First-principles data

Formula; Symmetry; Case; Theory; Remark; Result; observed
OSSn2; -; sheet; hybrid DFT (HSE06); doubtful; E_vac − E_CBM 3.34 eV; -
rock-salt CsF; -; -; DFT-PBEsol; -; average volume per atom 26.5 Å3/atom; volume 27.11 Å³/atom (diffraction)
AgSb3; Pm-3m; -; DFT-PBE; -; average DOS within approximately ±0.4 eV of the Fermi level 0.627 states/eV per atom; -
HfO8Si2Sn; Immm; -; HSE06@PBE; -; calculated band-gap energy 4.45 eV; -
Ge2PdPt(010) surface; Pmc21; slab thickness = 6.3 Å; DFT-PBE; -; surface energy γ 1.46 J/m²; -
InAl3N2P2; Pm; -; DFT (LDA); -; calculated band-gap energy 0.00 eV; -
Mg2SiGeN4; Pc; -; PET-MAD-S 1.6 (machine-learned potential); -; "polycrystalline transverse sound velocity 5.155 km s⁻¹; Debye temperature Θ_D from the average sound velocity 761.8 K"; -
AgCu2Ni; P21/m; -; DFT-PBEsol; -; calculated band-gap energy 0.00 eV; -
C3Ta2Zr; P-3m1; neutral V_Zr, 24 atoms/cell; DFT-PBEsol; -; average DOS within approximately ±0.4 eV of the Fermi level 0.262 states/eV per atom; -
ordered InAs0.6Sb0.4; Cm; neutral As_Sb (site 1 of 2), 30-site supercell, all Δμ = 0 relative to the elemental phases; DFT-PBE; doubtful: it includes the strain energy of another functional's geometry; formation energy E_f -0.53 eV; -
δ-NW(11-20) surface; P-6m2; slab thickness = 10.0 Å; DFT-PBE; -; surface energy γ 1.66 J/m²; -
Br6OsRb2(111) surface; Fm-3m; slab thickness = 6.0 Å; WC; -; "average DOS within approximately ±0.2 eV of the Fermi level 0.612 states/eV per atom; spin polarisation near the Fermi level -99.69 %; largest local spin magnetic moment μ_spin 1.306 μ_B"; -
ferrite (Fe); -; (111) surface plane, slab thickness = 8.2 Å; DFT (LDA); -; work function Φ 3.81 eV; work function 4.81 eV ((111) face)
W3MoS3Se5; P3m1; I substituting for Se (site 4 of 5), 1 in 15; PBE+D3(BJ); -; "lattice parameter a 3.235 Å; lattice parameter c 25.28 Å; average distance from the impurity site to the 3 nearest atoms 2.795 Å; volume change per atom 1.069 %"; -
Ge2Si2TaTi(100) surface; C2; slab thickness = 8.5 Å; DFT (r2SCAN); -; work function Φ 4.26 eV; -
Ag4Br5Na(100) surface; C2/m; slab thickness = 6.0 Å; DFT-PBE; -; "avg. NN distance r_NN 2.653 Å; slab thickness between the outermost nuclei 4.217 Å; minimum distance between any two atoms 2.615 Å"; -